Calculated properties

Crystal  Space group  System  Theory  Volume [Å³ per atom]  lab value
ordered Si₀.₅Sn₀.₅  I-4m2  pressure: 4 GPa  PBEsol  20.0  -
BiFeO₃  R3m  -  PET-OMat-S (machine-learned potential)  13.5  BiFeO3 (R3c): volume 12.46 Å³/atom (298 K, diffraction)
PNbO₄  Cmmm  -  PET-OMat-S (machine-learned potential)  9.9  -
InGa3As2Sb2  Amm2  -  PET-OMat-S (machine-learned potential)  28.4  -